Compound	Space group	Case	Method	Result	observed
Mn2NH	R-3m	j: 1.1, double counting: fixed, bands: r2scan, kelvin: 600, wavelength: 5000	r2SCAN+DMFT at 600 K with J = 1.1 eV, no U on the anions and a fixed double counting	paramagnet's gap in DMFT's optics 0.0 eV; reflectance at 5000 nm by DMFT 76 %; absorption coefficient at 5000 nm by DMFT 18.5 per μm; weight of the conductivity under 0.5 eV by DMFT, as a share of the bands' 30 %; solar absorptance of a metal's flat surface by DMFT 50 %; daylight transmittance of a metal's 10 nm film by DMFT 34 %	-
YRe2AlC	Cmcm	(100) surface	DFT (r2SCAN)	work function 4.17 eV	-
CaIrSi	Pnma	-	DFT (r2SCAN)	density 8.10 g/cm³; energy above competing phases 61 meV/atom; cohesive energy 5.47 eV/atom; states at Fermi level 0.42 per eV per atom	-
K5CuO2(O2)	Cc	(31-2) surface	r2SCAN+U	surface energy 0.36 J/m2	-
ScAlO3	R3c	(10-14) surface	DFT (r2SCAN)	surface energy 1.80 J/m2	-
α-MoSi2	I4/mmm	-	DFT (r2SCAN)	formation energy -0.47 eV/atom	formation enthalpy = -132 kJ/mol (298 K, Knudsen effusion)
andalusite (Al2SiO5)	-	temperature: 300, grain: 20	DFT (r2SCAN)	lattice thermal conductivity along c at 300 K by the Boltzmann equation in r2SCAN 14.43 W/(m K)	thermal conductivity = 6.57 W/(m K) (polycrystal, 303 K, steady-state)
CuNOF4	P21/m	-	r2SCAN+rVV10	net magnetic moment 0.00 μB/atom	-
Na3PSe4 (sodium tetraselenophosphate)	P-42_1c, no. 114	(101) slab	r2SCAN+rVV10	ionization energy 4.20 eV	-
BaTi2O5 (BT2)	C2, no. 5	-	DFT (r2SCAN)	bulk modulus 132 GPa	-
cesium cadmium phosphide CsCdP	I4_1/acd, no. 142	-	r2SCAN+rVV10	formation energy -0.44 eV/atom	-
NiHg intermetallic	Pm-3m, no. 221	(211) slab, treated as non-magnetic	DFT (r2SCAN)	surface energy 1.10 J/m2	-